Cr4CoAl3 [#123] / DFT (r2SCAN) / total magnetic moment per atom 0.00 μB/atom
CdBeO2 [#29] / DFT (r2SCAN) / calculated density 6.37 g cm⁻³ / energy above the convex hull of competing phases 40 meV per atom / cohesive energy per atom 4.71 eV atom⁻¹ / total density of states (TDOS) at EF 0.01 per eV per atom
ZrCoPd2 [#225] / DFT (r2SCAN) / ΔEf -0.34 eV atom⁻¹
α-quartz SiO2 [#154] / DFT (r2SCAN) / V/N 12.6 Å³ per atom; vs lab value: volume 13.03 Å³/atom (diffraction)
Ni3GaAs3 [P21/m] / r2SCAN+rVV10 / ΔEf -0.27 eV atom⁻¹
Sr2YMnO5 [#11] / r2SCAN+U / V/N 14.3 Å³ per atom
MgTaN2 [#62], no spin / DFT (r2SCAN) / V/N 10.3 Å³ per atom
Mg3VO4 [#13] / r2SCAN+U / highest magnetic moment on any atom 2.20 Bohr magnetons / magnetization 0.00 T / lowest energy among non-FM spin configurations, referenced to FM -144 meV per magnetic atom
Sr6Ge [#6] / DFT (r2SCAN) / total magnetic moment per atom 0.00 μB/atom
Na4MgWO6 [#2] / r2SCAN+rVV10 / V/N 11.2 Å³ per atom
Ni4Co3V9B18N18Cl32 [#156] / r2SCAN+rVV10, harmonic / lowest zone-centre optical mode frequency calculated with r2SCAN (negative if imaginary) 1 1/cm / frequency of the top phonon branch at Γ at the r2SCAN level, ignoring LO-TO splitting 1514 1/cm / min. cell-doubling phonon freq. (r2SCAN, imaginary as negative) -2 1/cm / highest phonon frequency calculated with r2SCAN 1602 1/cm
Y4PdPt [#26] / DFT (r2SCAN) / K0 68 GPa
Sn3O2 [#10] / r2SCAN+rVV10 / total magnetic moment per atom 0.00 μB/atom
Sn2(PO4)Cl [Ama2] / r2SCAN+rVV10 / K0 39 GPa
In2GeSe5 [#36] / r2SCAN+rVV10 / V/N 28.1 Å³ per atom
AuTaSe [#12] / r2SCAN+rVV10 / ΔEf -0.46 eV atom⁻¹